## tetragonal CdSnAs2 (space group P-4m2), under biaxial strain of -1.2% in the (001) plane
GGA-PBEsol results
remark: without LO-TO splitting
ω_max(Γ): 225 1/cm

## Zr2N2Te (space group P63/mmc), at 5 GPa
SevenNet-0 (machine-learned potential) results
remark: without LO-TO splitting
ω_max(Γ): 483 1/cm

## tetragonal ScTiZr6Cu4 (space group I4mm), under biaxial strain of -1.2% in the (001) plane
GGA-PBEsol results
remark: without LO-TO splitting
ω_max(Γ): 258 1/cm

## monoclinic ordered MgPb2S1.5Se1.5 (space group Cm)
GGA-PBEsol results
remark: without LO-TO splitting
ω_max(Γ): 256 1/cm

## orthorhombic ordered Mg0.5Cd0.5Te (space group Pmn21)
r²SCAN results
remark: without LO-TO splitting
ω_max(Γ): 256 1/cm

## mohite (Cu2SnS3)
MACE-MPA-0+D3(BJ) (machine-learned potential) results
remark: without LO-TO splitting
ω_max(Γ): 349 1/cm

## orthorhombic ordered WTa0.5Nb0.5C2 (space group Pmmm)
PET-OMAD-S (machine-learned potential) results
remark: without LO-TO splitting
ω_max(Γ): 691 1/cm

## Ca4BiTe2Br (space group I4/mmm)
r²SCAN results
remark: without LO-TO splitting
ω_max(Γ): 179 1/cm

## Y2AuZn (space group P4/mmm)
HSE results
remark: without LO-TO splitting
ω_max(Γ): 168 1/cm

## tetragonal Mg3Cu2Tl (space group P4/mmm)
r²SCAN results
remark: doubtful: the k-mesh, or the interpolation on it, may be too coarse; without LO-TO splitting
ω_max(Γ): 270 1/cm

## BaMoO4 (space group I41/amd)
r²SCAN results
remark: without LO-TO splitting
ω_max(Γ): 920 1/cm
measured: BaMoO4 (I41/a): highest zone-centre phonon 892 cm⁻¹ (spontaneous Raman)

## cubic MgHfF6 (space group Fm-3m)
DFT-LDA results
remark: without LO-TO splitting
ω_max(Γ): 693 1/cm

## WRu3Si4 (space group R3), on the lattice of WRu3Ge4
r²SCAN results
remark: without LO-TO splitting
ω_max(Γ): 395 1/cm

## ThCr2Si2-type SrCo2Si2 (space group I4/mmm), (001)-plane biaxial strain: +1%, cell clamped out of plane
MACE-MPA-0 (machine-learned potential) results
remark: without LO-TO splitting
ω_max(Γ): 321 1/cm

## Mg4IrAgGe2 (space group P-6m2)
GGA-PBEsol results
remark: without LO-TO splitting
ω_max(Γ): 329 1/cm

## tetragonal CuAsO4 (space group I-4)
r²SCAN results
remark: without LO-TO splitting
ω_max(Γ): 814 1/cm